InGaS2 in No. 160 by PBE+D3(BJ) => lowest optical phonon at the zone centre (negative if imaginary) 55.70 cm⁻¹
ScGe2SbTe5 in No. 156, neutral missing Sc atom (v_Sc), 36-atom cell by rev-vdW-DF2 => mean outward shift of the defect site's first shell of neighbours -0.051 Å, largest shift of a host atom 0.691 Å
(10-10)-oriented 6H-zinc sulphide surface, 11.1 Å film by DFT-PBE => mean distance to the nearest neighbour 2.269 Å, distance between the film's outermost nuclei 10.51 Å, shortest distance between two atoms 2.104 Å
InGa3O6 in No. 7 by SevenNet-0 (machine-learned potential) => energy of mixing from In2O3 and Ga2O3 in the Pbcn structure 18.18 meV/atom
AlGaNAs in No. 25 by DFT-PBEsol => energy of mixing from Ga2NAs and Al2NAs in the P-4m2 structure -3.188 meV/atom
Li6AgZn in No. 166, neutral Li-on-Ag antisite (Li_Ag), 32-atom cell, from the pure elements by r2SCAN+SOC (remark: doubtful: it includes the strain energy of another functional's geometry) => formation energy 0.6 eV
SnGeO4 in Pc by SCAN => calculated widest gap near the Fermi level 3.163 eV, calculated gap between filled and empty levels 3.163 eV
MoAs2 (molybdenum diarsenide) in No. 139 by DFT (LDA) => density of states within about 0.4 eV of the Fermi level 0.632 states/eV per atom
(10-10)-oriented wurtzite zinc(II) oxide surface in No. 186, 5.7 Å film by PBE+D3 => ionization energy 5.8 eV; vs expt.: ionisation energy = 8 eV ((10-10) face)
ZrHfS2Se2 in P-3m1, neutral S-on-Se antisite, 24-atom cell by PBE+D3(BJ) => calculated widest gap near the Fermi level 0.210 eV, calculated gap between filled and empty levels 0.210 eV
Sb4S3Te3 in No. 12, ultrathin sheet, 2 layers by PBE+D3(BJ) (remark: doubtful) => hole mass (harmonic mean over directions) 0.274 m_e
antifluorite Be2B in Fm-3m, (111) surface, 7.9 Å film by DFT-PBE => density of states within about 0.2 eV of the Fermi level 0.169 states/eV per atom
Nb3Br8 (triniobium octabromide) in No. 166, ultrathin sheet, 2 layers by PBE+D3(BJ) => mean distance to the nearest neighbour 2.621 Å, height between the outermost atoms 10.48 Å, mean spacing of the layers 6.457 Å
TaMo in Cmmm, (010) surface, 7.0 Å film by DFT-PBE => mean distance to the nearest neighbour 2.754 Å, distance between the film's outermost nuclei 4.684 Å, shortest distance between two atoms 2.742 Å
WMo2S4Se2 in No. 8 by SevenNet-l3i5+D3(BJ) (machine-learned potential) => volume 18 Å³/atom
LiCoAs in No. 129 by r2SCAN+rVV10 => density of states within about 0.2 eV of the Fermi level 0.679 states/eV per atom
marcasite-type FeSe2 in Pnnm, (100) surface, 4.7 Å film by DFT-PBE (remark: doubtful) => work function 4.5 eV
NiIrGe in P4/nmm, (001) surface, 12.2 Å film by DFT-PBEsol => mean distance to the nearest neighbour 2.437 Å, distance between the film's outermost nuclei 9.841 Å, shortest distance between two atoms 2.381 Å
hexagonal diamond (carbon), (10-10) face, 8.7 Å film, hydrogen-capped by DFT-r2SCAN => ionization energy 3.1 eV
Hf2Zr2CN3 in No. 160, B incorporated on the N sublattice (B_N) (next to 6 Zr), 1 in 12 by DFT-r2SCAN => density of states within about 0.4 eV of the Fermi level 0.266 states/eV per atom
chalcopyrite lithium indium telluride in No. 122 by DFT-PBE => formation energy -0.6 eV/atom
GaAlSbAs in No. 24 by PBEsol+D3 => mean electron effective mass 0.04 m_e
TaNbN2 in No. 174, C incorporated on the N sublattice (C_N), 16.7% C by DFT-r2SCAN => density of states within about 0.4 eV of the Fermi level 0.125 states/eV per atom
NaLaTi2O6 (sodium lanthanum titanate) in No. 121, Li incorporated on the Na sublattice (Li_Na), 1 in 4 by DFT-PBEsol => substitution energy 0.1 eV